First-principles data

- Li2Pd [P6/mmm]: r2SCAN (remark: without LO-TO splitting) maximum zone-center phonon frequency (no LO-TO splitting) 470 cm^-1
- ordered Ge₁.₅Sn₁.₅N₄ [Pm, no. 6]: PET-OMat-S (machine-learned potential) (remark: without LO-TO splitting) maximum zone-center phonon frequency (no LO-TO splitting) 828 cm^-1
- PdCoOS [R3m]: SevenNet-l3i5 (machine-learned potential) (remark: without LO-TO splitting) maximum zone-center phonon frequency (no LO-TO splitting) 607 cm^-1
- Ba₂ZrSnO₆ [Fm-3m, no. 225]: rigid-ion Morse (force field) (remark: without LO-TO splitting) maximum zone-center phonon frequency (no LO-TO splitting) 875 cm^-1
- CaCuOTe [Pmmm, no. 47]: SevenNet-l3i5 (machine-learned potential) (remark: without LO-TO splitting) maximum zone-center phonon frequency (no LO-TO splitting) 520 cm^-1
- TaRuCoAl [P4mm], +0.75% biaxial strain in the (001) plane: PET-OMAD-S (machine-learned potential) (remark: without LO-TO splitting) maximum zone-center phonon frequency (no LO-TO splitting) 379 cm^-1
- LaLuO₃ (lanthanum lutetium oxide) [P3m1, no. 156]: PBEsol (remark: without LO-TO splitting) maximum zone-center phonon frequency (no LO-TO splitting) 528 cm^-1
- SnPbHf₂O₆ [Amm2, no. 38]: SevenNet-l3i5 (machine-learned potential) (remark: without LO-TO splitting) maximum zone-center phonon frequency (no LO-TO splitting) 682 cm^-1
- ordered MgS₀.₅Se₀.₅ [P-4m2, no. 115], ε_[001] = +0.8%, uniaxial: PBEsol (remark: without LO-TO splitting) maximum zone-center phonon frequency (no LO-TO splitting) 328 cm^-1
- cubic SrF2 [Fm-3m]: r²SCAN+rVV10 (remark: without LO-TO splitting) maximum zone-center phonon frequency (no LO-TO splitting) 301 cm^-1 [measured: highest zone-centre phonon 383 cm⁻¹ (fluorite, 300 K)]
- β-lithium aluminide [Fd-3m, no. 227], ε_biax = -2% in the (111) plane: PBEsol (remark: without LO-TO splitting) maximum zone-center phonon frequency (no LO-TO splitting) 400 cm^-1
- ordered AgBr₀.₇₅Cl₀.₂₅ [Pm-3m, no. 221]: GFN1-xTB (tight binding) (remark: without LO-TO splitting) maximum zone-center phonon frequency (no LO-TO splitting) 134 cm^-1
- Al₃PAs₂ [I-4m2, no. 119]: RPBE (remark: without LO-TO splitting) maximum zone-center phonon frequency (no LO-TO splitting) 411 cm^-1
- alpha-cobalt, ε_biax = +0.8% in the (0001) plane: PBE (remark: without LO-TO splitting) maximum zone-center phonon frequency (no LO-TO splitting) 232 cm^-1
- ScCu₂GaO₄ [P-3m1, no. 164]: MACE-MPA-0 (machine-learned potential) (remark: without LO-TO splitting) maximum zone-center phonon frequency (no LO-TO splitting) 680 cm^-1
- cubic antiperovskite Ca₃SnO, ε_biax = +1.5% in the (001) plane: PBEsol (remark: without LO-TO splitting) maximum zone-center phonon frequency (no LO-TO splitting) 319 cm^-1
- rock-salt TiC [Fm-3m]: PBEsol (remark: without LO-TO splitting) maximum zone-center phonon frequency (no LO-TO splitting) 541 cm^-1
- GeSb₂S₂Te₂, sheet: LDA (remark: without LO-TO splitting) maximum zone-center phonon frequency (no LO-TO splitting) 251 cm^-1
- Cd₂HgS₃ [Imm2, no. 44]: MACE-MPA-0+D3(BJ) (machine-learned potential) (remark: without LO-TO splitting) maximum zone-center phonon frequency (no LO-TO splitting) 277 cm^-1
- TaReB [Fmmm, no. 69]: MACE-MPA-0 (machine-learned potential) (remark: without LO-TO splitting) maximum zone-center phonon frequency (no LO-TO splitting) 529 cm^-1
- La4N2Se3 [Pnnm]: PBE (remark: without LO-TO splitting) maximum zone-center phonon frequency (no LO-TO splitting) 492 cm^-1
- Au₂PdIn [P4/mmm, no. 123], ε_biax = -1% in the (001) plane: PET-MAD-S 1.6 (machine-learned potential) (remark: without LO-TO splitting) maximum zone-center phonon frequency (no LO-TO splitting) 163 cm^-1
- cubic perovskite barium titanate: PBE (remark: without LO-TO splitting) maximum zone-center phonon frequency (no LO-TO splitting) 454 cm^-1 [measured: BaTiO3 (tetragonal perovskite, P4mm): highest zone-centre phonon 520 cm⁻¹ (powder, 300 K, Raman spectroscopy)]
- K₂SrH₂I₂ [P4/mmm, no. 123], under 4 GPa: PBE+D3(BJ) (remark: without LO-TO splitting) maximum zone-center phonon frequency (no LO-TO splitting) 1366 cm^-1
- BaMn2O3 [Cmmm]: CHGNet 0.3.0 (machine-learned potential) (remark: doubtful: it relaxed to a cell whose proportions differ from the given one's by over 8%; without LO-TO splitting) maximum zone-center phonon frequency (no LO-TO splitting) 402 cm^-1
- 4H-germanium, ε_biax = -4.5% in the (0001) plane: PET-OMAD-S (machine-learned potential) (remark: without LO-TO splitting) maximum zone-center phonon frequency (no LO-TO splitting) 306 cm^-1 [measured: unstrained Ge (diamond, Fd-3m): highest zone-centre phonon 300.7 cm⁻¹ (single crystal, 298 K, Raman scattering)]
- ZnIn₂Te₄ (zinc indium telluride) [I-4, no. 82]: LDA (remark: without LO-TO splitting) maximum zone-center phonon frequency (no LO-TO splitting) 192 cm^-1 [measured: highest zone-centre phonon 171 cm⁻¹ (far-infrared reflectivity)]
- FeCoNi₂ [Cmmm, no. 65]: EAM (force field) (remark: without LO-TO splitting) maximum zone-center phonon frequency (no LO-TO splitting) 313 cm^-1
- Cs4ZnPAs [R3m]: MACE-MPA-0 (machine-learned potential) (remark: without LO-TO splitting) maximum zone-center phonon frequency (no LO-TO splitting) 381 cm^-1
- InGa3Al2P6 [P3m1]: GFN1-xTB (tight binding) (remark: without LO-TO splitting) maximum zone-center phonon frequency (no LO-TO splitting) 400 cm^-1
- Sn₃N₄ (tin nitride) [P31c, no. 159]: PBE (remark: without LO-TO splitting) maximum zone-center phonon frequency (no LO-TO splitting) 728 cm^-1
- Al₇PAs₆ [R3, no. 146]: PBEsol (remark: without LO-TO splitting) maximum zone-center phonon frequency (no LO-TO splitting) 407 cm^-1